DFT results

InCu3O2 [P2] was studied in DFT (PBE) (remark: doubtful), where its a equals 4.685 Å.
Zr_Al (4-fold site) in θ-alumina [C2/m] (1 of 12 replaced) was studied in DFT (PBE), where its a equals 11.93 Å, its b-axis length equals 2.948 Å, its unit-cell edge length c equals 5.870 Å, its doped-site bond distance d_avg, averaged over the 4 nearest neighbours equals 2.052 Å and its volume change per atom equals 3.283 %.
FePt3 [Pmmm] was studied in EAM (force field), where its average volume per atom equals 13.9 A^3/atom. As measured, FePt3 (Pm-3m) has a volume of 14.42 Å³/atom (diffraction).
V_N^{0} (next to 6 In) in ScInN2 [R-3m] (relative to the pure elements, supercell of 32 atoms) was studied in DFT (PBE) (remark: doubtful), where its E_f equals 1.21 eV.
Within r2SCAN meta-GGA, the (1 0 0) surface of strontium magnesium tungstate [I4/m] (5.6 Å thick film) is found to have an ionization potential (IP) of 5.05 eV.
The (1 1 1) surface of bcc tantalum (6.6 Å thick film) was studied in DFT (PBE), where its average DOS within approximately ±0.2 eV of the Fermi level equals 1.150 states/eV per atom.
Within PBE+D3(BJ), a free-standing 2D crystal of BeSiCTe [R3m] (1 ML) (remark: doubtful) is found to have an electron work function of 4.68 eV.
Within Vashishta (force field), the (0 1 0) surface of silica [Cc] (8.7 Å thick film) is found to have a surface formation energy of 0.21 J/m². In the lab, SiO2 (amorphous) shows a mean surface energy of 0.27 J/m² (surface enthalpy).